DFT results

AM05 gives a neutral Ti vacancy in BaCa2Ti2H14 in I4/mmm (38-atom cell) a theoretical largest energy gap near the Fermi level of 1.417 eV and a theoretical HOMO-LUMO energy gap ΔEHL of 1.417 eV. r2SCAN gives Ge substituting for Si in BaSiP2O8 in C2/m (1 in 4) a theoretical largest energy gap near the Fermi level of 5.858 eV and a theoretical HOMO-LUMO energy gap ΔEHL of 5.858 eV. sX-LDA gives a neutral K-on-Au antisite in K3Au3As2 in R-3m (32-atom cell) a theoretical largest energy gap near the Fermi level of 0.551 eV and a theoretical HOMO-LUMO energy gap ΔEHL of 0.551 eV. HSE06 predicts that Ag2HgSe2 (silver mercury selenide) in C2/m has a theoretical largest energy gap near the Fermi level of 1.479 eV and a theoretical HOMO-LUMO energy gap ΔEHL of 1.479 eV. HSE06+D3(BJ) predicts that a neutral Zr monovacancy (VZr) (site 3 of 3) in ordered Hf0.25Zr0.75SSe in P1 (24-atom cell) has a theoretical largest energy gap near the Fermi level of 1.434 eV and a theoretical HOMO-LUMO energy gap ΔEHL of 1.434 eV. Measurements on undoped AgAlO2 (R-3m) find an optical gap of 3.6 eV (powder, diffuse reflectance). HSE06 predicts that Cd substituting for Ag in delafossite AgAlO2 in R-3m (1 in 7) has a theoretical largest energy gap near the Fermi level of 1.820 eV and a theoretical HOMO-LUMO energy gap ΔEHL of 0.000 eV. HISS gives Ga5AlAs4Sb2 in P3m1 a theoretical largest energy gap near the Fermi level of 0.676 eV and a theoretical HOMO-LUMO energy gap ΔEHL of 0.676 eV. HSE06 gives Al3P2As in P-4m2 a theoretical largest energy gap near the Fermi level of 2.113 eV and a theoretical HOMO-LUMO energy gap ΔEHL of 2.113 eV.